According to DFT (r2SCAN), TaSiP (#129) has a lattice parameter a of 3.425 Å, a unit cell dimension c of 7.714 Å, a density of 8.808 g/cc and an average nearest-neighbor distance ⟨d<sub>NN</sub>⟩ of 2.551 Å.
According to DFT (r2SCAN), Cd<sub>4</sub>S<sub>2</sub>SeTe (#160) (under uniaxial strain of +1.5% in the [1-100] direction) has a lattice parameter a of 4.359 Å, a unit cell dimension c of 42.26 Å, a density of 5.219 g/cc, an average nearest-neighbor distance ⟨d<sub>NN</sub>⟩ of 2.607 Å, a shortest Cd nearest-neighbour distance of 2.535 Å and a maximum first-shell Cd–neighbour separation r<sub>max</sub> of 2.826 Å.
When unstrained SrMg2N2 (P-3m1) is measured, a = 3.622, c = 6.359 Å. At the DFT (r2SCAN) level, SrMg2N2 (P-3m1) (-0.75% uniaxial strain along [1-100]) shows a lattice parameter a of 3.592 Å, a unit cell dimension c of 6.358 Å, a density of 3.822 g/cc, an average nearest-neighbor distance ⟨d<sub>NN</sub>⟩ of 2.264 Å, a shortest N nearest-neighbour distance of 2.148 Å and a maximum first-shell N–neighbour separation r<sub>max</sub> of 2.220 Å.
At the DFT (r2SCAN) level, LiAuS (#67) shows a lattice parameter a of 6.189 Å, a b-axis length of 6.860 Å, a unit cell dimension c of 5.417 Å, a density of 6.814 g/cc, an average nearest-neighbor distance ⟨d<sub>NN</sub>⟩ of 2.388 Å and a mean bond length at the Au site for 2-fold coordination of 2.330 Å.
In the lab, BaZrO3 (Pm-3m) shows a = 4.19 Å and a density of 6.26 g/cm³ (cubic, theoretical density). According to DFT (r2SCAN), cubic BaZrO<sub>3</sub> (#221) has a lattice parameter a of 4.205 Å, a density of 6.176 g/cc, an average nearest-neighbor distance ⟨d<sub>NN</sub>⟩ of 2.277 Å, a shortest Zr nearest-neighbour distance of 2.103 Å and a maximum first-shell Zr–neighbour separation r<sub>max</sub> of 2.103 Å.
At the DFT (r2SCAN) level, MgPd<sub>5</sub> (#65) (biaxially strained by +1.2% in the (001) plane) shows a lattice parameter a of 3.906 Å, a b-axis length of 12.01 Å, a unit cell dimension c of 3.876 Å, a density of 10.16 g/cc, an average nearest-neighbor distance ⟨d<sub>NN</sub>⟩ of 2.751 Å and a shortest Pd nearest-neighbour distance of 2.751 Å.
In experiments on CdCN2 (R-3m), a = 3.532, c = 14.555 Å (diffraction). At the DFT (r2SCAN) level, CdCN2 (R-3m) shows a lattice parameter a of 3.547 Å, a unit cell dimension c of 14.55 Å, a density of 4.790 g/cc, an average nearest-neighbor distance ⟨d<sub>NN</sub>⟩ of 1.514 Å and a mean bond length at the Cd site for 6-fold coordination of 2.372 Å.
Measurements on unstrained SnS2 (hexagonal, P-3m1) find a density of 4.5 g/cm³. Measurements on unstrained SnS2 (rhombohedral R-3m) find a = 3.64, c = 53 Å. At the r2SCAN+D3(BJ) level, SnS<sub>2</sub> (#166) (under uniaxial strain of +4.5% in the [1-100] direction) shows a lattice parameter a of 3.776 Å, a unit cell dimension c of 52.82 Å, a density of 4.307 g/cc, an average nearest-neighbor distance ⟨d<sub>NN</sub>⟩ of 2.563 Å, a shortest S nearest-neighbour distance of 2.563 Å and a maximum first-shell S–neighbour separation r<sub>max</sub> of 2.639 Å.
According to DFT (r2SCAN), Hf<sub>4</sub>AuGeC<sub>2</sub> (#187) has a lattice parameter a of 3.293 Å, a unit cell dimension c of 13.72 Å, a density of 12.98 g/cc and an average nearest-neighbor distance ⟨d<sub>NN</sub>⟩ of 2.430 Å.
Experimentally, Bi2Se2Te (skippenite, R-3m) has a density of 7.94 g/cm³ (calculated from X-ray cell). According to r2SCAN+D3(BJ), Bi<sub>2</sub>Se<sub>2</sub>Te (#8) has a lattice parameter a of 7.314 Å, a b-axis length of 4.222 Å, a unit cell dimension c of 10.29 Å, a density of 7.569 g/cc, an average nearest-neighbor distance ⟨d<sub>NN</sub>⟩ of 2.970 Å and a mean bond length at the Bi site for 6-fold coordination of 3.016 Å.
Measurements on unstrained SnO2 (cassiterite, P42/mnm) find a = 4.73, c = 3.18 Å. Measurements on unstrained SnO2 (tetragonal, P42/mnm) find a density of 6950 kg/m³, or 6.95 g/cm³ (293 K). According to DFT (r2SCAN), rutile SnO<sub>2</sub> (biaxially strained by -2% in the (110) plane) has a lattice parameter a of 4.738 Å, a unit cell dimension c of 3.144 Å, a density of 7.096 g/cc, an average nearest-neighbor distance ⟨d<sub>NN</sub>⟩ of 2.033 Å, a shortest Sn nearest-neighbour distance of 2.016 Å and a maximum first-shell Sn–neighbour separation r<sub>max</sub> of 2.068 Å.
At the r2SCAN+rVV10 level, HfZrPtSe<sub>6</sub> (#156) shows a lattice parameter a of 3.745 Å, a unit cell dimension c of 17.86 Å, a density of 7.183 g/cc, an average nearest-neighbor distance ⟨d<sub>NN</sub>⟩ of 2.623 Å, a shortest Hf nearest-neighbour distance of 2.667 Å and a maximum first-shell Hf–neighbour separation r<sub>max</sub> of 2.668 Å.
According to DFT (r2SCAN), KLiMgSe<sub>2</sub> (#119) has a lattice parameter a of 4.246 Å, a unit cell dimension c of 13.89 Å, a density of 3.027 g/cc and an average nearest-neighbor distance ⟨d<sub>NN</sub>⟩ of 2.782 Å.
According to DFT (r2SCAN), Ag2HgSnTe4 (I-42m) has a lattice parameter a of 6.474 Å, a unit cell dimension c of 12.98 Å, a density of 6.383 g/cc and an average nearest-neighbor distance ⟨d<sub>NN</sub>⟩ of 2.791 Å.
According to DFT (r2SCAN), Zr2PtPd (Amm2) has a lattice parameter a of 4.305 Å, a b-axis length of 3.408 Å, a unit cell dimension c of 10.40 Å, a density of 10.53 g/cc and an average nearest-neighbor distance ⟨d<sub>NN</sub>⟩ of 2.793 Å.
According to rVV10, ZnN<sub>2</sub>F<sub>2</sub> (#12) (at 0.5 GPa) has a lattice parameter a of 5.571 Å, a b-axis length of 3.214 Å, a density of 3.166 g/cc, an average nearest-neighbor distance ⟨d<sub>NN</sub>⟩ of 1.695 Å, a shortest F nearest-neighbour distance of 2.088 Å and a maximum first-shell F–neighbour separation r<sub>max</sub> of 2.090 Å.
According to DFT (r2SCAN), Sr2Cu2MgO2Se2 (I4/mmm) has a lattice parameter a of 4.060 Å, a unit cell dimension c of 18.29 Å, a density of 5.688 g/cc and an average nearest-neighbor distance ⟨d<sub>NN</sub>⟩ of 2.367 Å.
According to DFT (r2SCAN), Cs<sub>2</sub>SeF<sub>2</sub>Cl<sub>4</sub> (#139) has a lattice parameter a of 7.125 Å, a unit cell dimension c of 10.30 Å, a density of 3.330 g/cc, an average nearest-neighbor distance ⟨d<sub>NN</sub>⟩ of 2.523 Å and an average Cl nearest-neighbor distance of 2.436 Å.
At the DFT (r2SCAN) level, CaMg3La2 (P4/mmm) shows a lattice parameter a of 3.992 Å, a unit cell dimension c of 11.88 Å, a density of 3.426 g/cc, an average nearest-neighbor distance ⟨d<sub>NN</sub>⟩ of 3.436 Å and a mean bond length at the Ca site for 14-fold coordination of 3.682 Å.
As measured, TiAl2 (Cmmm) has a = 3.959, b = 12.094 Å (diffraction, on the paper's own axes). As measured, unstrained TiAl2 (I41/amd) has a density of 3.512 g/cm³ (X-ray density). According to DFT (r2SCAN), h-TiAl<sub>2</sub> (biaxially strained by -3% in the (100) plane) has a lattice parameter a of 3.988 Å, a b-axis length of 11.71 Å, a unit cell dimension c of 3.871 Å, a density of 3.741 g/cc, an average nearest-neighbor distance ⟨d<sub>NN</sub>⟩ of 2.684 Å and a shortest Al nearest-neighbour distance of 2.665 Å.
As measured, Mg2Si (antifluorite, Fm-3m) has a density of 1.99 g/cm³. At the DFT (r2SCAN) level, Mg<sub>2</sub>Si (#189) shows a lattice parameter a of 7.031 Å, a unit cell dimension c of 4.069 Å, a density of 2.193 g/cc and an average nearest-neighbor distance ⟨d<sub>NN</sub>⟩ of 2.729 Å.
According to DFT-PBEsol, SrPd2Sn (C2/m) has a lattice parameter a of 7.939 Å, a b-axis length of 4.584 Å, a unit cell dimension c of 5.773 Å, a density of 7.464 g/cc, an average nearest-neighbor distance ⟨d<sub>NN</sub>⟩ of 2.778 Å and a mean bond length at the Sr site for 14-fold coordination of 3.456 Å.
At the DFT (r2SCAN) level, In<sub>7</sub>P<sub>2</sub>As<sub>2</sub>Sb<sub>3</sub> (#160) (under uniaxial strain of -1.2% in the [0001] direction) shows a lattice parameter a of 4.428 Å, a unit cell dimension c of 74.95 Å, a density of 5.405 g/cc, an average nearest-neighbor distance ⟨d<sub>NN</sub>⟩ of 2.649 Å, a shortest P nearest-neighbour distance of 2.548 Å and a maximum first-shell P–neighbour separation r<sub>max</sub> of 2.654 Å.
At the hybrid DFT (HSE06) level, Cd3ZnTe4 (Amm2) (+3% uniaxial strain along [100]) shows a lattice parameter a of 4.697 Å, a b-axis length of 9.135 Å, a unit cell dimension c of 12.70 Å, a density of 5.565 g/cc, an average nearest-neighbor distance ⟨d<sub>NN</sub>⟩ of 2.763 Å and a shortest Te nearest-neighbour distance of 2.689 Å.
At the DFT (r2SCAN) level, Ga5N2P2As (R3m) shows a lattice parameter a of 3.625 Å, a unit cell dimension c of 44.84 Å, a density of 5.013 g/cc and an average nearest-neighbor distance ⟨d<sub>NN</sub>⟩ of 2.135 Å.
At the DFT (r2SCAN) level, Co<sub>2</sub>GaAl (#225) shows a lattice parameter a of 5.662 Å, a density of 7.852 g/cc and an average nearest-neighbor distance ⟨d<sub>NN</sub>⟩ of 2.452 Å.
At the DFT (r2SCAN) level, YSc<sub>2</sub>InN<sub>4</sub> (#47) (biaxially strained by +2.25% in the (010) plane) shows a lattice parameter a of 3.370 Å, a b-axis length of 4.630 Å, a unit cell dimension c of 6.665 Å, a density of 5.583 g/cc, an average nearest-neighbor distance ⟨d<sub>NN</sub>⟩ of 2.315 Å and a shortest Y nearest-neighbour distance of 2.315 Å.
According to DFT (r2SCAN), GaAl2As2Sb (I-4m2) (at 3 GPa) has a lattice parameter a of 4.077 Å, a unit cell dimension c of 17.30 Å, a density of 4.566 g/cc, an average nearest-neighbor distance ⟨d<sub>NN</sub>⟩ of 2.473 Å, a shortest As nearest-neighbour distance of 2.448 Å and a maximum first-shell As–neighbour separation r<sub>max</sub> of 2.455 Å.
According to DFT (r2SCAN), BaAu3Si (I4mm) has a lattice parameter a of 4.713 Å, a unit cell dimension c of 10.19 Å, a density of 11.09 g/cc and an average nearest-neighbor distance ⟨d<sub>NN</sub>⟩ of 2.667 Å.
According to DFT (r2SCAN), Bi<sub>2</sub>Ge<sub>2</sub>O<sub>7</sub> (#12) (at 12 GPa) has a lattice parameter a of 7.194 Å, a b-axis length of 7.525 Å, a unit cell dimension c of 4.982 Å, a density of 8.368 g/cc, an average nearest-neighbor distance ⟨d<sub>NN</sub>⟩ of 1.829 Å and a ⟨d⟩ from the Ge site to its 4 NNs of 1.747 Å.
According to DFT (r2SCAN), VPd<sub>7</sub> (#139) (under uniaxial strain of -1% in the [110] direction) has a lattice parameter a of 3.886 Å, a unit cell dimension c of 15.42 Å, a density of 11.35 g/cc, an average nearest-neighbor distance ⟨d<sub>NN</sub>⟩ of 2.687 Å, a shortest V nearest-neighbour distance of 2.672 Å and a maximum first-shell V–neighbour separation r<sub>max</sub> of 2.762 Å.
At the DFT-PBEsol level, InAlN<sub>2</sub> (#156) shows a lattice parameter a of 3.304 Å, a unit cell dimension c of 5.442 Å, a density of 5.481 g/cc and an average nearest-neighbor distance ⟨d<sub>NN</sub>⟩ of 1.953 Å.